Computed values

Hf5CN4 (R-3m) by PBE -> density of electronic states g(E) within roughly 0.4 eV on either side of the Fermi level 0.264 states/eV per atom
V2FePd (P4/mmm), neutral Fe vacancy (Vac_Fe), 32-atom cell by PBE -> density of electronic states g(E) within roughly 0.4 eV on either side of the Fermi level 1.185 states/eV per atom
calcite-type FeCO3, B-for-C substitution (BC), 25% B by PBEsol -> density of electronic states g(E) within roughly 0.4 eV on either side of the Fermi level 0.614 states/eV per atom, spin polarization near E_F -99.07 %, M_tot per cell 17 μB, largest local magnetic moment (spin contribution) 3.798 μB
MoSiC2 (P3m1), N-for-C substitution (NC) (next to 4 Mo), 1 in 16 by LDA -> density of electronic states g(E) within roughly 0.4 eV on either side of the Fermi level 0.363 states/eV per atom
ordered WGe0.5Si1.5 (Cmmm), neutral H at an interstitial site (H_i), 24-atom cell by PBEsol -> density of electronic states g(E) within roughly 0.4 eV on either side of the Fermi level 0.170 states/eV per atom
Mn3AlC (Pm-3m) by PBEsol -> density of electronic states g(E) within roughly 0.4 eV on either side of the Fermi level 0.867 states/eV per atom, spin polarization near E_F -25.22 %, largest local magnetic moment (spin contribution) 1.283 μB; vs expt.: ordered moment 1.25 μB (perovskite type, for Mn)
Co (Fm-3m) by revTPSS -> density of electronic states g(E) within roughly 0.4 eV on either side of the Fermi level 1.040 states/eV per atom, spin polarization near E_F -72.59 %, largest local magnetic moment (spin contribution) 1.717 μB; vs expt.: Co (cubic close-packed (fcc), nanocrystalline, Fm-3m): ordered moment 1.8 μB (film, 21.6 nm, for Co, 300 K, SQUID magnetometry)
CrMoN2 (P3m1), Mn-for-Cr substitution (MnCr) (site 1 of 2), 12.5% Mn by LDA (remark: doubtful) -> density of electronic states g(E) within roughly 0.4 eV on either side of the Fermi level 0.594 states/eV per atom
IrCu2Al3 (Cmmm) by LDA -> density of electronic states g(E) within roughly 0.4 eV on either side of the Fermi level 0.250 states/eV per atom
211 MAX phase Zr2AlC by r2SCAN -> density of electronic states g(E) within roughly 0.4 eV on either side of the Fermi level 0.342 states/eV per atom
NbWS4 (P-6m2), Cr substituting for Nb, 1 in 4 by LDA -> density of electronic states g(E) within roughly 0.4 eV on either side of the Fermi level 0.325 states/eV per atom, spin polarization near E_F -7.14 %, M_tot per cell 0.465 μB, largest local magnetic moment (spin contribution) 0.386 μB
PdIrGe (Pm) by PBEsol -> density of electronic states g(E) within roughly 0.4 eV on either side of the Fermi level 0.599 states/eV per atom